First-principles data

crystal, symmetry, method, cell volume per atom [Å3/atom], experiment
NiB12H12, No. 15, r²SCAN+rVV10, 9.2, -
Sc2Zn2Ge3, No. 12, r²SCAN, 18.4, -
IrPd3In4, No. 123, r²SCAN, 17.2, -
Ag2Ga2Al3, P-1, r²SCAN, 16.7, -
NpVF6, No. 225, r²SCAN+U, 19.1, -
ScCoNi, Imma, r²SCAN, 13.5, -
C10H12Cl4MnN2, No. 2, r²SCAN+rVV10, 12.3, -
ScZr2NiAu2Al3, No. 38, r²SCAN, 17.6, -
(C3H6O)(Br2), No. 15, r²SCAN+rVV10, 12.8, "volume 13.71 Å³/atom (110 K, diffraction)"
Tl2Np2ZrSe6, No. 12, r²SCAN+rVV10, 30.5, -
Ta2RhPd6, No. 12, r²SCAN, 15.2, -
SrRu2C2, Fddd, r²SCAN, 14.1, -
ScZr2Ru5B2, No. 127, r²SCAN, 13.9, -
Ca2CoGe2, C2/m, r²SCAN, 20.9, -
Ti6Ge2As, P-62m, r²SCAN, 16.1, -
NaPrS2, No. 166, r²SCAN, 24.9, -